DFT results

When InTi3S6 (11-20) (space group R-3) (11.6 Å film) is calculated with PBEsol, the work function is 5.29 eV.
When Ga2CuAsSe2 (110) (space group Cmc2_1) (11.9 Å film) is calculated with r2SCAN+D3(BJ)-ATM, the ionization energy is 4.84 eV.
We ran HSE06+D3(BJ) on a neutral Te-on-S antisite (site 3 of 3) in Ga2TeS (space group Cm) (36-atom cell, from the pure elements) (remark: doubtful: it includes the strain energy of another functional's geometry) and found that its formation energy is 0.75 eV.
We ran r2SCAN+rVV10 on a platinum substitutional on antimony (PtSb) in SnSb2Te4 (space group R-3m) (1 in 8) and found that its lattice constant a is 4.298 Å, its lattice constant c is 41.51 Å, its mean distance from the doped site to its 6 nearest neighbours is 2.793 Å and its change in volume per atom is -2.938 %.
When an iron substitutional on tungsten (FeW) in W2Zr2C3 (space group R-3m) (1 in 8) is calculated with PBEsol, the density of states within about 0.4 eV of the Fermi level is 0.346 states/eV per atom, the spin polarisation near the Fermi level is -3.07 %, the net spin moment of the cell is 1.711 μB and the largest spin moment on one atom is 1.453 μB.
We ran r2SCAN on TlIn4I5 (space group C2/m) and found that its lattice constant a is 8.565 Å, its lattice constant b is 4.948 Å and its lattice constant c is 20.37 Å.
When SnGeBi2Se5 (010) (space group Cm) (5.8 Å film) is calculated with HSE06, the surface energy is 0.06 J/m2.
When Cu4Pt5Pd (space group P2/m) is calculated with PBEsol, the volume is 13.7 Å³/atom.
When Ru2Ti3 (110) (space group P4/mmm) (6.5 Å film) is calculated with PBEsol, the surface energy is 2.59 J/m2.
We ran r2SCAN on NiPt2Y3 (101) (space group P4/mmm) (13.0 Å film) and found that its work function is 3.57 eV.
When Co3Fe5 (100) (space group I4/mmm) (4.0 Å film) is calculated with PBEsol, the surface energy is 2.71 J/m2.
When Pt substituting for Sn in CaSnO3 (space group R-3) (1 in 8) is calculated with vdW-DF3-opt1, the calculated widest gap near the Fermi level is 2.347 eV and the calculated gap between filled and empty levels is 2.347 eV. When undoped CaSnO3 (R-3) is measured, the band gap is 4.4 eV (powder, optical absorption).
When In substituting for Al in MoCuAl4 (space group I4/mmm) (1 in 16) is calculated with PBEsol, the density of states within about 0.4 eV of the Fermi level is 0.185 states/eV per atom.
When a neutral lithium antisite on the sodium site (LiNa) in RhLiNa2H6 (space group P-3m1) (60-atom cell, from the pure elements) is calculated with HSE06 (remark: doubtful: it includes the strain energy of another functional's geometry), the formation energy is -0.07 eV.
We ran HSE06 on a strontium substitutional on barium (SrBa) in Cu2RhBa (space group R3m) (1 in 8) and found that its density of states within about 0.4 eV of the Fermi level is 0.387 states/eV per atom.
We ran SevenNet-0 (machine-learned potential) on a manganese substitutional on cadmium (MnCd) in chalcopyrite cadmium silicon diphosphide (1 in 10) and found that its substitution energy is 0.17 eV.
We ran HSE06+D3 on a 2D sheet of Sb2SeTe2 (space group C2/m) (2 layers) and found that its cleavage energy is 0.25 J/m2.
When a 2D sheet of CdI2-type silicon(IV) sulfide (1 layer) is calculated with r2SCAN+D3(BJ), the mean electron effective mass is 0.27 m_e.
When Sc3AuIn2 (space group P4/mmm) is calculated with PBEsol, the volume is 20.8 Å³/atom.
When a chromium substitutional on titanium (CrTi) in rhombohedral barium titanium oxide (25% Cr) is calculated with r2SCAN+rVV10, the net spin moment of the cell is 2 μB and the largest spin moment on one atom is 1.683 μB.
We ran HSE06 on Ag8Hg4Ge4PS15 (space group Cm) and found that its calculated gap between filled and empty levels is 0.000 eV.
When a 2D sheet of CdAg2P2S6 (space group C2/c) (1 layer) is calculated with HSE06+D3, the mean distance to the nearest neighbour is 2.167 Å, the height between the outermost atoms is 3.523 Å and the lattice constant a is 6.401 Å.
We ran PBEsol on chromium diboride (11-20) (space group R-3m) (7.2 Å film) and found that its density of states within about 0.2 eV of the Fermi level is 0.458 states/eV per atom, its spin polarisation near the Fermi level is 26.55 % and its largest spin moment on one atom is 0.985 μB.
When a bismuth substitutional on niobium (BiNb) in niobium tetratelluride (space group C2/c) (1 in 6) is calculated with mBEEF (remark: doubtful: it includes the strain energy of another functional's geometry), the substitution energy is 2.54 eV.